Calculated properties

* cotunnite-type stannous chloride: rev-vdW-DF2 computed band gap Eg 2.58 eV; vs measured: band gap = 3.9 eV (300 K, diffuse reflectance)
* LaY2In3Se6 in C2/c: r2SCAN computed band gap Eg 1.14 eV